Computed values

According to r2SCAN meta-GGA, ScAuZn (Cmcm) has a bulk modulus of 110 GPa.
According to DFT (PBE), ScPtIn (P-62m) has a bulk modulus of 109 GPa.
At the r2SCAN meta-GGA level, In<sub>2</sub>NiLu (Cmcm) shows a bulk modulus of 95 GPa.
According to r2SCAN meta-GGA, AuCuGd (Imm2) has a bulk modulus of 89 GPa.
According to r2SCAN meta-GGA, W2NiIr4Ga (I4/mmm) has a bulk modulus of 294 GPa.
Experimentally, TaSi2 (P6422) has a bulk modulus of 192.5 GPa (295 K, resonant ultrasound spectroscopy). According to r2SCAN meta-GGA, tantalum disilicide (I4/mmm) has a bulk modulus of 192 GPa.
At the r2SCAN meta-GGA level, BiGdF<sub>6</sub> (Amm2) shows a bulk modulus of 98 GPa.
According to r2SCAN meta-GGA, Cu<sub>4</sub>Pd (I4/m) has a bulk modulus of 168 GPa.
At the DFT (PBE) level, cubic double perovskite strontium aluminum tantalate (spin-paired calculation) shows a bulk modulus of 170 GPa.
At the r2SCAN+rVV10 level, In<sub>5</sub>NaSe<sub>5</sub>S<sub>3</sub> (R3m) shows a bulk modulus of 57 GPa.
At the r2SCAN meta-GGA level, Ni<sub>6</sub>NbHf (P-6m2) shows a bulk modulus of 216 GPa.
According to DFT (PBE), EuMg2 (P63/mmc) has a bulk modulus of 28 GPa.
According to DFT (PBE), ZnAuPdZr (F-43m) has a bulk modulus of 136 GPa.
According to r2SCAN meta-GGA, Sc2Ti2Ru7As6 (Fmmm) has a bulk modulus of 193 GPa.
At the r2SCAN meta-GGA level, Nb<sub>3</sub>GeN (Cmcm) shows a bulk modulus of 226 GPa.
At the r2SCAN meta-GGA level, PtPdMg<sub>2</sub>Te<sub>2</sub> (P-4m2) shows a bulk modulus of 89 GPa.
At the DFT (PBE) level, MgNa<sub>2</sub>Cl<sub>4</sub> (Pbam) shows a bulk modulus of 26 GPa.
At the r2SCAN meta-GGA level, Cr3GaN (P-4m2) shows a bulk modulus of 128 GPa.
As measured, PbZrO3 (Pbam) has a bulk modulus of 102 GPa. At the r2SCAN meta-GGA level, cubic PbZrO3 (Pm-3m) shows a bulk modulus of 171 GPa.
According to r2SCAN meta-GGA, IrOsMo (Ama2) has a bulk modulus of 357 GPa.
According to r2SCAN meta-GGA, MoMg<sub>3</sub>Li<sub>5</sub>O<sub>8</sub>F (P1) has a bulk modulus of 104 GPa.
According to r2SCAN meta-GGA, ScPt2Si (Cmcm) has a bulk modulus of 189 GPa.
At the DFT (PBE) level, AlCuMg<sub>2</sub>Ge<sub>2</sub> (P-4m2) shows a bulk modulus of 68 GPa.
According to r2SCAN meta-GGA, hexagonal lanthanum oxysulfide has a bulk modulus of 104 GPa.